Q: What does PBEsol give for Pt2GeSi in Pmc21, orthorhombic?
A: The cell volume per atom is 16 Å³/atom.

Q: What does r2SCAN give for La2Mn2CSi2 in C2/m, monoclinic?
A: The cell volume per atom is 18 Å³/atom.

Task: estimate the r2SCAN result for IrAl2 in Fm-3m (-2% uniaxial strain along [111]).
Answer: cell volume per atom 17 Å³/atom

Q: What does vdW-DF3-opt1 give for Cl in I4/mmm, tetragonal?
A: The cell volume per atom is 22 Å³/atom.
Measurements on Cl (Cmce) find a volume of 27.53 Å³/atom (22 K, diffraction).